{"formula": "MoAgZn₂", "sg": "#123", "xc": "r²SCAN+SOC", "cell volume per atom [Å3/atom]": 15.0}
{"formula": "Nb₃Au₂", "sg": "#139", "case": "uniaxial strain ε = +3% along [100]", "xc": "PET-OMat-S (machine-learned potential)", "E(ε) − E(0) [meV atom⁻¹]": 5.737, "uniaxial normal stress (compression negative) [GPa]": 3.411}
{"formula": "Li3Sb", "sg": "Fm-3m", "xc": "MACE-MPA-0 (machine-learned potential)", "cell volume per atom [Å3/atom]": 17.6, "experimental value": "volume 17.64 Å³/atom (diffraction)"}
{"formula": "Mg3Mn3Se4Te2", "sg": "P3m1", "case": "+3% biaxial strain in the (0001) plane", "xc": "B1WC", "remark": "not the ground state", "maximum local spin moment [μB]": 4.515}
{"formula": "In₂ScAsS₃", "sg": "#8", "xc": "HSE06", "calculated VBM–CBM gap [eV]": 1.72}
{"formula": "ordered MgS₀.₅Se₀.₂₅Te₀.₂₅", "sg": "#8", "xc": "MGGAC", "remark": "doubtful", "harmonic average of the effective mass of holes over crystal directions [m_e]": 0.719}
{"formula": "W₂IrPt", "sg": "#123", "xc": "PET-MAD-S 1.6 (machine-learned potential)", "cell volume per atom [Å3/atom]": 15.1}
{"formula": "TiRh₂Al", "sg": "#225", "xc": "r2SCAN", "remark": "without LO-TO splitting", "ω_max(Γ) [cm-1]": 308}
{"formula": "monoclinic InVO₄", "sg": "#12", "xc": "r2SCAN", "frequency of the lowest Γ-point optical mode (negative values denote imaginary frequencies) [cm-1]": 41.18, "orientationally averaged electronic relative permittivity εr,∞": 3.847, "long-wavelength index of refraction (isotropic average)": 1.961}
{"formula": "Hf₄W", "sg": "#87", "xc": "PBEsol", "DOS within ~0.2 eV of EF [states/eV per atom]": 1.218, "Hill shear modulus [GPa]": 51.52, "Young's modulus E in the Hill approximation [GPa]": 135.1, "elastic stiffness c11 [GPa]": 164.3, "elastic stiffness c12 [GPa]": 92.78, "elastic stiffness c13 [GPa]": 86.32}
{"formula": "ordered KGa₀.₅Al₀.₅O₂", "sg": "#82", "xc": "HSE06", "density [g/cm³]": 3.334, "mean nearest-neighbour distance [Å]": 2.015, "cell parameter a [Å]": 5.541, "c [Å]": 7.752, "⟨d⟩ from the K site to its 4 NNs [Å]": 2.730}
{"formula": "BaCaTe2", "sg": "P4/mmm", "xc": "r²SCAN+D3(BJ)", "maximum zone-centre phonon frequency ω_max of the modelled cell [cm-1]": 138.9}
{"formula": "Li₂CdSiSe₄", "sg": "#82", "case": "uniaxial strain ε = -2.4% along [100]", "xc": "r2SCAN", "remark": "without LO-TO splitting", "ω_max(Γ) [cm-1]": 413}
{"formula": "LuGaO₃", "sg": "#155", "case": "using the ScGaO₃ cell parameters", "xc": "HSE06", "calculated VBM–CBM gap [eV]": 5.64}
{"formula": "Mn₂RhB₂", "sg": "#65", "xc": "PET-OMat-S (machine-learned potential)", "Hill shear modulus [GPa]": 124.8, "Young's modulus E in the Hill approximation [GPa]": 305.7, "Hill-averaged Poisson ratio": 0.225, "longitudinal wave speed cL in a polycrystal [km/s]": 6.642, "isotropic aggregate VS [km/s]": 3.958, "Debye temperature from elastic constants [K]": 610.1}
{"formula": "WRhAl", "sg": "#151", "xc": "r2SCAN", "cell volume per atom [Å3/atom]": 14.6}
{"formula": "ordered Cs₀.₅K₀.₅MgSb₀.₂₅P₀.₇₅", "sg": "#107", "xc": "r2SCAN", "remark": "without LO-TO splitting", "ω_max(Γ) [cm-1]": 339}
{"formula": "CaF₂", "sg": "#136", "xc": "PBEsol+D3", "E_form [eV atom⁻¹]": -4.19, "experimental value": "CaF2 (Fm-3m): formation enthalpy -1220 kJ/mol (298 K)"}
{"formula": "PbAs₂S₄", "sg": "#166", "xc": "rVV10", "electron effective mass m* [m_e]": 0.21}
{"formula": "TaNb₃Ti₂C₃", "sg": "#156", "xc": "PET-MAD-S 1.6 (machine-learned potential)", "bulk modulus [GPa]": 189}
{"formula": "Cd3Zn3S5Se", "sg": "P3m1", "case": "on the lattice of Mg3Zn3S5Se", "xc": "PBEsol", "remark": "without LO-TO splitting", "ω_max(Γ) [cm-1]": 356}
{"formula": "Y₂In₂AlN₅", "sg": "#166", "xc": "HSE06", "remark": "without LO-TO splitting", "ω_max(Γ) [cm-1]": 660}
{"formula": "LiLa₂AuO₂Se₂", "sg": "#115", "case": "+1.6% equibiaxial strain in (001)", "xc": "PBEsol", "E(ε) − E(0) [meV atom⁻¹]": 3.863, "mean in-plane stress σ∥ (positive = tensile) [GPa]": 2.035}
{"formula": "GaIn₂SbTe₆", "sg": "#6", "xc": "LDA", "DOS within ~0.2 eV of EF [states/eV per atom]": 0.337}